Simulation summary

Q: What does PBEsol give for CsMgAgS2 (Cmme) (+1.5% biaxial strain in the (010) plane)?
A: The volume is 27 Å3/atom.

Q: What does PET-OMat-S (machine-learned potential) give for ZrIn3 (Fmmm)?
A: The volume is 23 Å3/atom.

Task: estimate the r2SCAN+D3(BJ) result for K3Cd2Cl7 (I4/mmm).
Answer: volume 28 Å3/atom

Q: What does MACE-MPA-0 (machine-learned potential) give for CdSnO3 (P21/m)?
A: The volume is 16 Å3/atom.

Q: What does PET-OMat-S (machine-learned potential) give for Ti2WIn (P4/mmm) (+1% uniaxial deformation along [110])?
A: The volume is 18 Å3/atom.

Task: estimate the optB88-vdW result for Na4PdPtH4 (Cmmm).
Answer: volume 14 Å3/atom

Task: estimate the r²SCAN result for Fe2Co3Sn (P-3m1).
Answer: volume 13 Å3/atom

When unstrained NiSe2 (Pa-3) is measured, the volume is 17.67 Å³/atom (diffraction).
Q: What does r2SCAN+D3(BJ) give for nickel diselenide (NiSe2) (P-3m1) (-2.4% equibiaxial strain in (0001))?
A: The volume is 18 Å3/atom.

Task: estimate the PBEsol result for W2SO5 (P4mm) (+1.5% equibiaxial strain in (110)) (remark: doubtful: it relaxed to a cell whose proportions differ from the given one's by over 8%).
Answer: volume 18 Å3/atom

Q: What does AM05 give for ordered Mg0.25Cd0.5Zn0.25Te (R3m)?
A: The volume is 33 Å3/atom.

Experimentally, unstrained BP (F-43m) has a volume of 11.68 Å³/atom (diffraction).
Task: estimate the r²SCAN result for zincblende boron phosphide (-3% equibiaxial strain in (110)).
Answer: volume 11 Å3/atom

Q: What does r²SCAN give for GaAlS3 (Cc)?
A: The volume is 22 Å3/atom.

Task: estimate the AM05 result for LiScSe2 (R-3m).
Answer: volume 20 Å3/atom

Q: What does r²SCAN give for Ti2TaSn (Cmcm)?
A: The volume is 18 Å3/atom.

Task: estimate the MACE-MPA-0+D3(BJ) (machine-learned potential) result for TlAlPAs (R3m).
Answer: volume 25 Å3/atom

Q: What does optB88-vdW give for HfTiHg (P4/nmm)?
A: The volume is 20 Å3/atom.

Q: What does PET-OMat-S (machine-learned potential) give for AlB4N5 (Imm2)?
A: The volume is 7 Å3/atom.

Q: What does PBEsol give for La2PtSe (R-3m)?
A: The volume is 27 Å3/atom.

Task: estimate the r2SCAN+rVV10 result for K2LiScI2Br4 (I4/m).
Answer: volume 31 Å3/atom

Q: What does LDA give for lead hexafluorozirconate (PbZrF6) (Fm-3m)?
A: The volume is 22 Å3/atom.

Q: What does vdW-DF-cx give for LaPtAsO6 (P312)?
A: The volume is 13 Å3/atom.

Task: estimate the BLYP result for RuGe2 (C2/m) (-0.5% uniaxial deformation along [100]).
Answer: volume 17 Å3/atom

Task: estimate the BEEF-vdW result for Pb2BiNbO6 (P4/mmm).
Answer: volume 16 Å3/atom

Q: What does LDA give for Sr6Pb2SO (Fm-3m)?
A: The volume is 30 Å3/atom.